{"formula": "intermetallic Hf2NbCo", "sg": "P4/mmm, No. 123", "xc": "r²SCAN", "size of the Nb NMR quadrupolar coupling CQ [MHz]": 3.25, "highest Nb NQR frequency [MHz]": 0.541, "Vzz(Co) [×10²¹ V/m²]": -1.36, "η of the EFG at Co": 0.00, "size of the Co NMR quadrupolar coupling CQ [MHz]": 13.8, "highest Co NQR frequency [MHz]": 2.96}
{"formula": "tantalum niobium carbide (TaNb5C4)", "sg": "C2/m, No. 12", "xc": "r²SCAN", "400–700 nm absorption cross section per volume of a sphere in water in the small-particle limit [μm²/μm³]": 12, "700–1350 nm absorption cross section per volume of a sphere in water in the small-particle limit [μm²/μm³]": 4.4}
{"formula": "C11H15NO7S2V", "sg": "P-1, No. 2", "xc": "r²SCAN+rVV10", "E_form [eV/atom]": -0.52}
{"formula": "L12 Pt3Zn", "xc": "r²SCAN", "mean atomic volume [Å³ per atom]": 14.8, "observed": "volume = 14.75 Å³/atom (diffraction)"}
{"formula": "TiMoGe", "sg": "Pmmn", "xc": "r²SCAN", "interband ε2 at 0.5 eV": 64, "interband ε2 at 0.75 eV": 48, "interband ε2 at 1 eV": 38, "interband ε2 at 1.25 eV": 32, "interband ε2 at 1.5 eV": 31, "interband ε2 at 2 eV": 23}
{"formula": "silver copper fluoride (AgCuF5)", "sg": "P-1, No. 2", "xc": "r²SCAN", "magnetization M [μB/atom]": 0.00}
{"formula": "hafnium titanium sulfide (Hf2TiS6)", "sg": "C2/m, No. 12", "xc": "r²SCAN+rVV10", "average QTAIM charge of Hf [e]": 2.22, "average QTAIM charge of Ti [e]": 1.88, "average QTAIM charge of S [e]": -1.06}
{"formula": "intermetallic BaCaAu4In2", "sg": "R-3m, No. 166", "xc": "r²SCAN", "CIELAB lightness L*": 85, "a*": -5, "b* coordinate in CIELAB colour space": 19, "C*ab": 19}
{"formula": "Cu2ZnSnSe3S", "sg": "Cm, No. 8", "xc": "r²SCAN", "stiffness coefficient c46 [GPa]": 0.1}
{"formula": "intermetallic Mg2Pd2Pt3", "sg": "C2/m, No. 12", "xc": "r²SCAN", "average QTAIM charge of Mg [e]": 1.62, "average QTAIM charge of Pd [e]": -0.46, "average QTAIM charge of Pt [e]": -0.78}
{"formula": "Ca5MgPd6", "sg": "Immm", "xc": "r²SCAN", "Drude plasma frequency [eV]": 4.57, "root-mean-square Fermi velocity [×10⁵ m/s]": 6.92, "ρ0λ product [×10⁻¹⁶ Ω m²]": 17.4, "minimum plasma frequency [eV]": 4.45, "ωp,max [eV]": 4.64, "ρλ product along the best axis [×10⁻¹⁶ Ω m²]": 17.1}
{"formula": "barium thorium nitride (BaThN2)", "sg": "P63/mmc, No. 194", "xc": "r²SCAN", "formation energy relative to the convex hull [meV/atom]": 0.0, "crystal binding energy relative to isolated atoms [eV/atom]": 5.81, "mass per unit volume [g cm⁻³]": 8.40, "DFT+SOC formation energy [eV/atom]": -1.428}
{"formula": "LiLaOSe", "sg": "P4/nmm, No. 129", "xc": "HSE06", "computed minimum direct band gap [eV]": 3.70, "computed Eg (with SOC) [eV]": 3.55, "computed smallest direct gap including spin–orbit coupling (SOC) [eV]": 3.55}
{"formula": "calcium yttrium palladium silicide (CaYPd5Si2)", "sg": "P4/mmm, No. 123", "xc": "r²SCAN", "interband ε2 at 0.5 eV": 64, "interband ε2 at 0.75 eV": 43, "interband ε2 at 1 eV": 31, "interband ε2 at 1.25 eV": 29, "interband ε2 at 1.5 eV": 25, "interband ε2 at 2 eV": 16}
{"formula": "intermetallic Ba3AgAu3", "sg": "Imm2, No. 44", "xc": "r²SCAN", "400–700 nm absorption cross section per volume of a sphere in water in the small-particle limit [μm²/μm³]": 35, "700–1350 nm absorption cross section per volume of a sphere in water in the small-particle limit [μm²/μm³]": 8.0}
{"formula": "rubidium thallium neptunium bromide (Rb2TlNpBr6)", "sg": "P21/c, No. 14", "xc": "r²SCAN+rVV10", "density of states effective mass for electrons [m_0]": 16, "effective density of states for electrons at room temperature [cm⁻³]": 1.6e+21, "energy distance to the next-lowest conduction band with the same spin orientation [eV]": 0.00, "opposite-spin CB edge relative to the overall CB minimum [eV]": 0.77, "hole effective mass mh* [m_0]": 20, "effective hole mass for density of states calculations [m_0]": 7.4}